[SOGGA] BaTiO3 (R-3): cell volume per atom = 13.9 A^3/atom [experiment: BaTiO3 (R3m): volume = 12.83 Å³/atom (diffraction)]